crystal, symmetry, system, theory, remark, result, measured
1T-PdS2, P-3m1, -, DFT-LDA, doubtful: it relaxed to a cell whose proportions differ from the given one's by over 8%; without LO-TO splitting, highest zone-center phonon frequency 318 cm-1, "PdS2 (Pbca): highest zone-centre phonon = 482 cm⁻¹ (film, 10 nm, polarized Raman)"
As2C2Ti3Zr, P3m1, -, PBEsol+SOC, -, density of states within about 0.2 eV of the Fermi level 0.668 states/eV per atom, -
GaSc2Zr, P4/mmm, -, HSEsol, -, elastic constant C13 69.67 GPa; elastic constant C33 113.2 GPa; elastic constant C44 89.68 GPa; Poisson's ratio (Hill average) 0.230; longitudinal speed of sound in a polycrystal 5.647 km/s; transverse speed of sound in a polycrystal 3.343 km/s, -
chalcopyrite AgSe2Tl, -, (100) in-plane biaxial strain of -1.5%, PET-OMAD-S (machine-learned potential), -, "energy relative to the unstrained cell 1.634 meV/atom; mean in-plane stress, positive in tension -0.604 GPa", -
Li2MgSnTe4, I-4, at p = 3 GPa, DFT (PBEsol), -, lowest optical phonon at the zone centre (negative if imaginary) 18.53 cm⁻¹, -
CdZnSeTe, I212121, at 8 GPa, HSE06 hybrid DFT, -, calculated smallest direct gap 1.877 eV, -
Li3InAl2Te6, I-4, -, SCAN, doubtful: it includes the strain energy of another functional's geometry, formation energy -0.78 eV/atom, -
Ir4Mg3Zr, P4/mmm, in the Mg3TaIr4 lattice, BEEF-vdW, -, density of states within about 0.2 eV of the Fermi level 0.350 states/eV per atom, -
CaMg2Sb2, P-3m1, at p = 8 GPa, DFT-LDA, without LO-TO splitting, highest zone-center phonon frequency 290 cm-1, -
Ag2O4PTl, I-42m, in the Na2TlPO4 lattice, HSE06+BSE, -, refractive index at 589 nm with excitons 2.213, -
Ca2Mg2SeS3, Amm2, -, DFT-LDA, -, formation energy -1.80 eV/atom, -
Na2RuO2Cl4, I4/mmm, -, r2SCAN+D3(BJ), -, volume 19.3 Å³/atom, -
Mo2Nb3Ru, P4/mmm, -, HSE06 hybrid DFT, -, calculated band gap 0.00 eV, -
AgGaZn2, R3m, -, DFT (PBEsol), -, volume 15.6 Å³/atom, -
AlAuS4Sn, I-4, -, r2SCAN+SOC, -, formation energy -0.62 eV/atom, -
PtRu7, Fmm2, -, MACE-MPA-0 (machine-learned potential), -, volume 14.0 Å³/atom, -
MgO6Sc2Si, R-3, -, r2SCAN+D3(BJ), -, calculated smallest direct gap 5.269 eV, -
Ca3Se4Sn, P4/mmm, (001) in-plane biaxial strain of -1.6%, HSE06 hybrid DFT, -, lattice constant a 4.150 Å; lattice constant c 12.04 Å; density 4.443 g/cm³; mean distance to the nearest neighbour 2.935 Å; shortest distance from Se to its first shell of neighbours 2.935 Å; longest distance from Se to its first shell of neighbours 3.031 Å, -
AuCsMgTe2, Cmme, -, DFT-LDA, doubtful: it includes the strain energy of another functional's geometry, formation energy -0.71 eV/atom, -
InNZr2 MAX phase, -, (11-20) in-plane biaxial strain of -1%, r2SCAN+SOC, -, density of states within about 0.2 eV of the Fermi level 0.398 states/eV per atom, -
GaAlB2N4, Cm, -0.8% biaxial strain in the (100) plane, TM, -, volume 8.2 Å³/atom, -
AuCu4Pd, F-43m, -, TM, -, formation energy -0.03 eV/atom, -
NiPdPt8, P4/m, (001) in-plane biaxial strain of +1.6%, WC, -, net magnetic moment 0.16 μB/atom, -
TiMo3N4, P-3m1, -, HSE12s, -, calculated band gap 0.00 eV, -